First-principles data

PBEsol predicts that Fe3NiB4 (space group Imm2) (-1% uniaxial strain along [001]) has a computed band gap of 0.00 eV.

PET-OMat-S (machine-learned potential) predicts that SnSi₁₁ (space group Cm) has a volume of 21.5 Å^3/atom.

MS2 gives PbSi₃C₂Ge₂ (space group Amm2) (remark: doubtful: it includes the strain energy of another functional's geometry) an E_f of 0.56 eV/atom.

PW91 predicts that FeNi₃ (space group I4/mmm) has a net magnetic moment μ of 1.13 μB per atom. When FeNi3 (Pm-3m) is measured, the saturation moment per atom is 1.183 μB (magnetic induction).

PBE gives LiScF₄ (lithium scandium tetrafluoride) (space group R3̄m) (under 1.5 GPa) a ΔV/V of -2.340 %.

PBE+D3(BJ) gives PtSnSe₄ (space group P3̄m1) (remark: doubtful: it relaxed to a cell whose proportions differ from the given one's by over 8%) a ρλ product along [001] of 71.76 10⁻¹⁶ Ω m².

HSE06 gives Ti₂CO₆ (space group C222) a computed band gap of 4.66 eV.

PBE gives Sb3V3N8 (space group Pm) a mean Sb-site bond distance (CN = 3) of 2.122 Å.